{"compound": "LuScF6", "space_group": "I-4m2", "method": "HSE06", "theoretical least direct gap [eV]": 8.84, "density [g/cm³]": 4.05, "energy above competing phases [meV/atom]": 95}
{"compound": "NaCuTe", "space_group": "F-43m", "method": "HSE06", "theoretical least direct gap [eV]": 1.69}
{"compound": "NaOH·2H₂O", "space_group": "I4mm", "method": "r2SCAN+rVV10", "theoretical least direct gap [eV]": 5.26}
{"compound": "PbSnTe₂", "space_group": "R3m", "method": "HSE06", "theoretical least direct gap [eV]": 0.83}
{"compound": "HfSnO4", "space_group": "P21212", "method": "r2SCANh", "theoretical least direct gap [eV]": 4.80, "density [g/cm³]": 8.35, "energy above competing phases [meV/atom]": 39}
{"compound": "Ge2As2Te5", "space_group": "P-3m1", "method": "HSE06", "theoretical least direct gap [eV]": 0.60}
{"compound": "half-Heusler LiBeAs", "method": "HSE06", "theoretical least direct gap [eV]": 3.44}
{"compound": "Y₃BiS₆", "space_group": "P2₁/m", "method": "HSE06", "theoretical least direct gap [eV]": 2.83}
{"compound": "perovskite RbVF₃", "method": "HSE06", "theoretical least direct gap [eV]": 4.36}
{"compound": "PbSnSe2", "space_group": "Pmn21", "method": "HSE06", "theoretical least direct gap [eV]": 1.34}
{"compound": "FeVSb2O8", "space_group": "P2", "method": "r2SCAN+U", "theoretical least direct gap [eV]": 1.13}
{"compound": "cesium neptunate (Cs₂NpO₄)", "space_group": "I4/mmm", "method": "HSE06", "theoretical least direct gap [eV]": 3.33}
{"compound": "BaPbTi2O6", "space_group": "P4mm", "method": "HSE06", "theoretical least direct gap [eV]": 3.65}
{"compound": "Ca₂YNbO₆", "space_group": "P2₁/c", "method": "HSE06", "theoretical least direct gap [eV]": 5.11}
{"compound": "LaBiO₂Te", "space_group": "Pnma", "method": "r2SCAN+rVV10", "theoretical least direct gap [eV]": 1.69}
{"compound": "Li₂HgSc₂Te₅", "space_group": "R3m", "method": "HSE06", "theoretical least direct gap [eV]": 1.62}
{"compound": "CsSrSb", "space_group": "P4/nmm", "method": "r2SCAN+rVV10", "theoretical least direct gap [eV]": 1.84}
{"compound": "Cs₂KIrF₆", "space_group": "Fm3̄m", "method": "HSE06", "theoretical least direct gap [eV]": 4.70}
{"compound": "LiBeBO₃", "space_group": "Cc", "method": "HSE06", "theoretical least direct gap [eV]": 8.53}
{"compound": "Ba₂AcSbO₆", "space_group": "R3̄", "method": "HSE06", "theoretical least direct gap [eV]": 5.78, "density [g/cm³]": 7.18, "energy above competing phases [meV/atom]": -34}
{"compound": "CaBi2Se2S2", "space_group": "R-3m", "method": "HSE06", "theoretical least direct gap [eV]": 1.61}
{"compound": "half-Heusler titanium nickel tin", "method": "HSE06", "theoretical least direct gap [eV]": 1.59}
{"compound": "strontium thioaluminate (SrAl₂S₄)", "space_group": "I4̄", "method": "HSE06", "theoretical least direct gap [eV]": 5.04, "density [g/cm³]": 2.61, "energy above competing phases [meV/atom]": 59}
{"compound": "elpasolite Cs2LiYCl6", "space_group": "Fm-3m", "method": "HSE06", "theoretical least direct gap [eV]": 6.33, "expt.": "band gap 7.5 eV (estimate from optical spectroscopy)"}
{"compound": "Ba₃N₂(CN₂)₂", "space_group": "C2/m", "method": "r2SCANh", "theoretical least direct gap [eV]": 1.18, "density [g/cm³]": 3.86}
{"compound": "BaHfN₂", "space_group": "P4/nmm", "method": "HSE06", "theoretical least direct gap [eV]": 2.28, "expt.": "smallest direct gap 2.18 eV (298 K, diffuse reflectance)"}
{"compound": "ZB gallium arsenide", "method": "HSE06", "theoretical least direct gap [eV]": 1.36, "expt.": "band gap 1.42 eV (sphalerite, 298 K)"}
{"compound": "TlAlF₆", "space_group": "P3̄1c", "method": "PBE0", "theoretical least direct gap [eV]": 6.20, "theoretical band gap with spin-orbit coupling [eV]": 6.10, "density [g/cm³]": 5.59, "energy above competing phases [meV/atom]": 13}
{"compound": "hafnium oxide (HfO₂)", "space_group": "I4/m", "method": "HSE06", "theoretical least direct gap [eV]": 6.43, "expt.": "HfO2 (monoclinic, P21/c): smallest direct gap 5.61 eV (powder, 300 K, diffuse reflectance)"}
{"compound": "Tm(OH)3", "space_group": "P63/m", "method": "HSE06", "remark": "4f levels left out", "theoretical least direct gap [eV]": 5.49}
{"compound": "YBeScO₄", "space_group": "Pnma", "method": "HSE06", "theoretical least direct gap [eV]": 5.76}
{"compound": "Sr₂LaTaO₆", "space_group": "P2₁/c", "method": "HSE06", "theoretical least direct gap [eV]": 5.53}